Q: What does CHGNet 0.3.0 (machine-learned potential) give for tetragonal hafnium dioxide (+2% biaxial strain in the (001) plane) (remark: without LO-TO splitting)?
A: The highest zone-center phonon frequency is 616 cm⁻¹.
Experiment gives unstrained HfO2 (P21/c) a highest zone-centre phonon of 773 cm⁻¹ (Raman scattering).

Q: What does DFT (PBEsol) give for Li₂FeCl₄ (lithium iron(II) chloride) [Cmmm]?
A: The net magnetic moment is 0.57 μB per atom.